Crystal	Space group	System	Method	Remark	Result	lab value
TiSi₄C₅	R3m	ε_biax = +1% in the (0001) plane	GFN1-xTB (tight binding)	-	theoretical band gap Eg 0.52 eV	-
cubic lead hafnate	-	at a pressure of 3 GPa	PBEsol	-	theoretical band gap Eg 2.35 eV	PbHfO3 (perovskite, Pbam) at ambient pressure: band gap 3.4 eV (optical measurement)
Sr₂HfTiO₆	Amm2	-	MACE-MPA-0 (machine-learned potential)	-	G_Hill 78.67 GPa; E_VRH 197.4 GPa; ν (Hill average) 0.255; longitudinal sound velocity vl (polycrystalline) 6.236 km s⁻¹; polycrystalline transverse sound velocity 3.577 km s⁻¹; Debye temperature ΘD from the average sound velocity 497.6 K	-
Ca₂CdH₆	I4/mmm	-	r2SCAN	-	volume 11.4 A^3/atom	-
potassium iron trifluoride (KFeF₃)	P4/mmm	under +3% shear between [001] and [110]	PBEsol	-	avg. NN distance rNN 2.210 Å; minimum distance from K to its nearest neighbors 2.872 Å; longest K–X distance (X = first-shell neighbor) 2.933 Å	-
ScAl₇N₈	Cm	-	PBEsol	doubtful	me* 0.32 mₑ	-
LiCr₂InF₈	I422	spin-paired calculation	PBE	-	a-axis lattice constant 5.037 Å; c-axis length 10.26 Å; mass per unit volume 4.818 g cm⁻³; avg. NN distance rNN 2.161 Å	-
In₃AlO₆	R3	ε_biax = +1.2% in the (101̄0) plane	PBE	doubtful	harmonic mean of the directional hole effective masses 1.615 mₑ	-
sodium hydroxide (NaOH)	R3m	under +0.75% shear between [0001] and [112̄0]	PBEsol	-	theoretical minimum direct energy gap 3.393 eV	-
half-Heusler MgCuBi	F-43m	+2.25% biaxial strain in the (110) plane, other dimensions held	PBEsol	-	min. optical phonon freq. at Γ (imag. as negative) 126.2 cm^-1	-
cubic LAO	-	uniaxial strain ∥ [110]: -1.5%	PBE+D3(BJ)	-	volume 10.8 A^3/atom	unstrained LaAlO3 (Pm-3m): volume 11.11 Å³/atom (diffraction)
PtNi4Zn5	C2/m	-	revTPSS	doubtful: it includes the strain energy of another functional's geometry	ΔHf -0.33 eV/atom	-
HfNb₂TiC₄	C2/m	ε_biax = -1% in the (100) plane	LDA	-	density of states within about 0.2 eV of the Fermi energy 0.314 states/eV per atom; E(ε) − E(0) 4.215 meV/atom; mean in-plane stress (negative in compression) -6.296 GPa	-
Ge₁₁Si	Cm	-	PBEsol	without LO-TO splitting	highest phonon wavenumber at q = 0 (without LO–TO splitting) 386 cm^-1	-
Sn₅CuO₆	Pmm2	-	PBE+D3(BJ)	-	ΔHf -1.19 eV/atom	-
CoPd₂NiGe₄	Pm	at a pressure of 9 GPa	PBE	-	density of states within about 0.2 eV of the Fermi energy 0.292 states/eV per atom	-
GeSc₂Se₄	-	nanosheet	vdW-DF-C09	doubtful	CBM depth below vacuum 4.97 eV	-
Cu₄In₃GaO₈	P2/m	uniaxial strain ∥ [100]: +2%	PBEsol	-	a-axis lattice constant 5.706 Å; unit-cell parameter b 3.203 Å; c-axis length 11.48 Å; mass per unit volume 6.306 g cm⁻³; avg. NN distance rNN 1.904 Å; minimum distance from Ga to its nearest neighbors 2.021 Å	-
TaNb₂ReS₈	P2/m	-	r2SCAN+rVV10	-	density of states within about 0.4 eV of the Fermi energy 0.464 states/eV per atom	-
YScV₂Si₄S₄	I4mm	ε_biax = +0.8% in the (001) plane	PBEsol	-	volume 15.7 A^3/atom	-
SnSi₃C₂Ge₂	Pmm2	(001) plane strained biaxially by +2.4%, remaining dimensions unchanged	LDA	-	density of states within about 0.2 eV of the Fermi energy 0.264 states/eV per atom	-
L21 NbFe₂Al	-	ε_biax = -1.5% in the (001) plane	PBE	-	volume 12.6 A^3/atom	-
Ge6STe5	P1	+1% biaxial strain in the (001) plane	PBEsol	-	a-axis lattice constant 4.234 Å; unit-cell parameter b 7.205 Å; c-axis length 10.76 Å; mass per unit volume 6.034 g cm⁻³; avg. NN distance rNN 2.708 Å; minimum distance from Ge to its nearest neighbors 2.506 Å	-
Mg₃ZnO₄	Cmmm	-	LDA (VWN)	doubtful: it includes the strain energy of another functional's geometry	relative total energy (R3̄m phase taken as zero) -2.98 meV/atom	-